Computed values

With PBEsol, we obtain for PtV2 (Fmmm) a ΔEf of -0.35 eV per atom.
Calculations on Ba3Sr5Sn16 (Pm) with r2SCAN yield a compression modulus of 22 GPa.
Calculations on orthorhombic tridymite (silicon(IV) oxide) (C222_1) (-1% strain applied along the [001] axis) with HSE06 yield an atomic volume of 15.3 Å³/atom. Experiment gives unstrained SiO2 (C2221) a volume of 15.08 Å³/atom (diffraction).
Calculations on AuMg4 (I4/mmm) with HSEsol (remark: doubtful: it relaxed to a cell whose proportions differ from the given one's by over 8%) yield an atomic volume of 20.1 Å³/atom.
Calculations on Al5As6In (C222) with r2SCAN yield a hole eff. mass (directional harmonic avg.) of 0.249 mₑ, a G_VRH of 41.94 GPa, an aggregate Young's modulus Y (VRH) of 105.6 GPa, an isotropic Poisson ratio (VRH) of 0.259 and a calculated Vickers hardness (empirical relation) of 6.333 GPa.
With PET-MAD-S 1.6 (machine-learned potential), we obtain for La3Y2LuSe3S3 (Cm) a ΔEf of -2.23 eV per atom.
Calculations on Zn4SeTe3 (Amm2) with M06-HF yield a calculated Eg^dir of 6.877 eV.
With PET-OMat-S (machine-learned potential), we obtain for SrPdCu4 (P-6m2) a second-order elastic constant C44 of 40.77 GPa, an isotropic Poisson ratio (VRH) of 0.318, a longitudinal wave velocity of the polycrystalline aggregate of 4.257 km s⁻¹, a shear sound speed (polycrystalline) of 2.199 km s⁻¹ and an elastic-constant Debye temperature TD of 287.0 K.